Within MACE-MPA-0 (machine-learned potential), Sr<sub>3</sub>Mg<sub>2</sub>P<sub>4</sub> in C2/m, no. 12 is found to have a bulk modulus B of 50 GPa.
Within DFT-PBEsol, γ′-TiCo<sub>3</sub> (uniaxial [111] strain of -1.5%) (remark: doubtful) is found to have an atomic volume of 10.9 Å³ per atom. When unstrained TiCo3 (Pm-3m) is measured, the volume is 11.38 Å³/atom (diffraction).
Mg<sub>6</sub>Si<sub>2</sub>NF in Fm-3m, no. 225 was studied in DFT-PBEsol, where its Voigt–Reuss–Hill shear modulus equals 47.44 GPa, its Young's modulus (Voigt–Reuss–Hill average) equals 116.7 GPa, its elastic stiffness coefficient c<sub>11</sub> equals 137.6 GPa, its elastic stiffness coefficient c<sub>12</sub> equals 39.32 GPa, its elastic stiffness coefficient c<sub>44</sub> equals 46.33 GPa and its Hill-averaged Poisson ratio equals 0.230.
Fe2N in P-31m was studied in DFT (LDA), where its calculated bandgap equals 0.00 eV.
Fe5Sn in C2/m (spins ferromagnetic) was studied in DFT-r2SCAN, where its net spin moment equals 2.16 Bohr magnetons per atom.
Au<sub>3</sub>Sn in Pmmn, no. 59 was studied in MACE-MPA-0 (machine-learned potential), where its lowest Γ-point phonon frequency excluding acoustic modes (imaginary reported as negative) equals 16.00 cm-1.
Ru<sub>2</sub>Ni<sub>3</sub>Al<sub>3</sub>Si<sub>2</sub> in Amm2, no. 38 was studied in HISS, where its density of electronic states g(E) within roughly 0.2 eV on either side of the Fermi level equals 0.169 states/eV per atom.
Ba<sub>2</sub>Cu<sub>2</sub>PAs in P-6m2, no. 187 (ε<sub>biax</sub> = -3% in the (10-10) plane) was studied in DFT-PBEsol, where its atomic volume equals 22.4 Å³ per atom.
Within DFT-HSE06, Ta<sub>5</sub>CoSi<sub>2</sub> in P-4m2, no. 115 is found to have an E<sub>f</sub> of -0.22 eV/atom.
Within DFT-r2SCAN, Rb<sub>2</sub>ZrI<sub>3</sub>Br<sub>3</sub> in R-3m, no. 166 (2 GPa) is found to have a calculated direct gap E<sub>g</sub>,dir of 1.993 eV.
Within PET-OMat-S (machine-learned potential), Zr<sub>3</sub>Ir<sub>4</sub>Ge<sub>4</sub> in Immm, no. 71 is found to have an atomic volume of 17.0 Å³ per atom.
MgScAg<sub>2</sub> in P4/mmm, no. 123 was studied in r2SCAN+SOC (remark: doubtful: it includes the strain energy of another functional's geometry), where its E<sub>f</sub> equals -0.25 eV/atom.
Within DFT-PBEsol, Al<sub>3</sub>Ga<sub>3</sub>S<sub>6</sub>TeSe<sub>2</sub> in Cm, no. 8 (ε<sub>biax</sub> = +2% in the (001) plane) is found to have an atomic volume of 23.6 Å³ per atom.
Within HSE06+D3(BJ), C16H8S3 in P212121 is found to have a calculated direct gap E<sub>g</sub>,dir of 3.685 eV and a hole conductivity effective mass (directional harmonic mean) of 4.244 m0.
Within LAK, VCuCd<sub>2</sub> in P4/mmm, no. 123 is found to have a density of electronic states g(E) within roughly 0.4 eV on either side of the Fermi level of 0.460 states/eV per atom and a maximum atom-resolved spin moment of 2.782 Bohr magnetons.
Pb<sub>2</sub>Lu<sub>2</sub>ZnW<sub>2</sub>O<sub>12</sub> in R-3, no. 148 was studied in DFT-HSE06, where its calculated bandgap equals 3.70 eV.
Co<sub>4</sub>Ga<sub>3</sub>Sn in R-3m, no. 166 was studied in MVS, where its net spin moment equals 0.27 Bohr magnetons per atom.
Within DFT-PBEsol, Mn5B6 in Cmmm (no spin) is found to have an atomic volume of 7.6 Å³ per atom.
Within WC, InAl<sub>2</sub> in P-3m1, no. 164 (ε<sub>biax</sub> = -1% in the (0001) plane) is found to have a density of electronic states g(E) within roughly 0.2 eV on either side of the Fermi level of 0.418 states/eV per atom, a mean Fermi velocity ⟨v<sub>F</sub>⟩ of 12.90 10⁵ m/s, an energy relative to the unstrained structure of 1.092 meV atom⁻¹ and a half-trace of the in-plane stress tensor (compression negative) of -1.358 GPa.
Within DFT-r2SCAN, Mn<sub>2</sub>Fe<sub>3</sub>Pt<sub>3</sub> in R-3m, no. 166 (remark: not the ground state) is found to have an E<sub>f</sub> of -0.19 eV/atom.
CsHF<sub>2</sub> in P6<sub>3</sub>/mmc, no. 194 was studied in SevenNet-0 (machine-learned potential), where its bulk modulus B equals 16 GPa.
NiHgF<sub>6</sub> in R-3, no. 148 was studied in SevenNet-l3i5+D3(BJ) (machine-learned potential), where its bulk modulus B equals 33 GPa.
Within PET-OMat-S (machine-learned potential), Ta<sub>2</sub>Co<sub>3</sub>Ir in R-3m, no. 166 is found to have a lowest Γ-point phonon frequency excluding acoustic modes (imaginary reported as negative) of -74.80 cm-1.
Within SevenNet-0+D3(BJ) (machine-learned potential), monoclinic C₇H₄BrNS in P2₁, no. 4 is found to have an E<sub>f</sub> of 0.00 eV/atom.
Within N12-SX, AgZn<sub>2</sub>GaS<sub>4</sub> in C2, no. 5 is found to have a calculated bandgap of 2.52 eV.
Within DFT-PBEsol, MgZn6Se5Te2 in R3m is found to have an atomic volume of 24.5 Å³ per atom.
LiAg<sub>2</sub>Cl<sub>3</sub> in Cmcm, no. 63 was studied in DFT-r2SCAN, where its density equals 4.535 g/cm3, its ⟨d<sub>NN</sub>⟩ equals 2.613 Å, its unit-cell edge length a equals 5.458 Å, its unit cell dimension b equals 16.33 Å and its length of lattice vector c equals 5.408 Å.
Within MS2, Y<sub>4</sub>Hf<sub>3</sub>Zr<sub>3</sub>O<sub>18</sub> in Cm, no. 8 (7.5 GPa) (remark: doubtful) is found to have a hole conductivity effective mass (directional harmonic mean) of 1.285 m0.
AgCu<sub>2</sub>SbTe<sub>4</sub> in I-42m, no. 121 was studied in DFT-r2SCAN, where its unit-cell edge length a equals 6.220 Å, its length of lattice vector c equals 12.22 Å, its density equals 6.091 g/cm3 and its ⟨d<sub>NN</sub>⟩ equals 2.625 Å.
Ni<sub>2</sub>B in I4/mcm, no. 140 was studied in DFT (LDA), where its calculated bandgap equals 0.00 eV. As measured, it has a band gap of 0 eV (metallic, no gap).
Within SevenNet-0 (machine-learned potential), Mn<sub>3</sub>Ni<sub>2</sub>IrSi<sub>6</sub> in C2/m, no. 12 is found to have a bulk modulus B of 183 GPa.
Ti<sub>3</sub>Pd<sub>13</sub> in P-6m2, no. 187 (keeping the Ti<sub>3</sub>Ni<sub>13</sub> lattice) was studied in SOGGA, where its calculated bandgap equals 0.00 eV.